Calculated properties

* B4 ZnO, -1.2% biaxial strain in the (10-10) plane: SCAN+rVV10 volume per atom 12 Å^3/atom; vs experiment: unstrained ZnO (P63mc): volume 11.90 Å³/atom (293 K, diffraction)
* Y2CoNi3Si4 [P-4m2], +1.5% biaxial strain in the (100) plane, other dimensions held: PBEsol+DMFT largest paramagnetic-state d-shell local moment at long times 0.360 μ_B, maximum instantaneous local moment of a d shell 1.437 μ_B, quasiparticle mass renormalization 1.309
* Al3B3As4Sb2 [P3m1]: MACE-MPA-0 (machine-learned potential) volume per atom 20 Å^3/atom
* Hf2TiGeO8 [Cmmm]: MACE-MPA-0 (machine-learned potential) enthalpy of formation -3.0 eV per atom
* Co2Ag2Ir3 [Cm], +0.8% biaxial strain in the (001) plane: r²SCAN density of states within about 0.2 eV of the Fermi energy 0.775 states/eV per atom, spin polarization near the Fermi level -36.93 %, largest on-site spin moment 2.151 μ_B
* BAlN2 [Pca2_1]: LDA hole effective mass mh* harmonically averaged over directions 0.649 m_0
* RuPd3Co2Si3 [Amm2]: PET-OMat-S (machine-learned potential) volume per atom 13 Å^3/atom
* HfO2 [Pbcn]: HSE06 calculated band gap 6.4 eV; vs experiment: HfO2 (phase not stated): band gap 5.6 eV (approximate, gate dielectric)
* ZrSi2 [Cmcm], at 5 GPa: r²SCAN density of states within about 0.2 eV of the Fermi energy 0.208 states/eV per atom
* Au2AgIn2Sn [R3m], -3.6% biaxial strain in the (0001) plane: PBEsol density of states within about 0.2 eV of the Fermi energy 0.327 states/eV per atom, mean biaxial stress (tension positive) -2.745 GPa
* TiNb2Ru4Al [R-3m], R-3m order with 50% unlike pairs: r²SCAN enthalpy of formation -0.6 eV per atom
* PbHfSiO5 [C2/c]: r²SCAN hole effective mass mh* harmonically averaged over directions 1.230 m_0
* Pb3MgS4 [P4/mmm], +3% biaxial strain in the (001) plane, other dimensions held: HSE06 calculated smallest direct gap 0.992 eV, hole effective mass mh* harmonically averaged over directions 0.167 m_0, elastic strain energy 18.55 meV per atom, mean biaxial stress (tension positive) 3.723 GPa
* GeClBr [C2/m]: rev-vdW-DF2 me* 0.44 m_0
* PbHfS3 [R-3]: r²SCAN enthalpy of formation -1.3 eV per atom
* ordered Hg0.6Cd0.4S [R3m]: EV93 calculated band gap 0.5 eV